At the GGA-PBE level, HfZrTi2O8 (I-4m2, #119) shows a computed Eg (direct) of 3.419 eV.
At the MS2 level, NbSF2 (P4/mmm, #123) (-3% isotropic strain within the (001) plane) shows an average volume per atom of 18.3 Å^3/atom.
At the revTPSS level, SrZn2Sb2 (P-3m1) shows a computed band gap of 0.00 eV. As measured, SrZn2Sb2 (P-3m1) has a band gap of 0.27 eV (polycrystal, thermal gap from the Seebeck maximum).
According to HSE, Sc2Ge2Te5 (P-3m1, #164) has a computed band gap of 1.02 eV.
At the r²SCAN level, Mg4MoN4 (P-43m, #215) shows a computed band gap of 0.00 eV.
At the GGA-PBE level, Ga4C (R-3m) shows a formation energy from the elements of 0.42 eV/atom.
According to r²SCAN, LaRhSi3 (I4mm, #107) has a length of lattice vector a of 4.272 Å, a unit cell dimension c of 9.864 Å, a theoretical density of 6.015 g/cc and a ⟨dNN⟩ of 2.539 Å. In experiments on it, a = 4.269, c = 9.836 Å (BaNiSn3-type tetragonal, 300 K, powder X-ray diffraction).
According to GGA-PBEsol, wurtzite cadmium(II) selenide (+1.5% [0001] uniaxial strain) (remark: without LO-TO splitting) has a highest Γ-point phonon frequency of 182 cm^-1.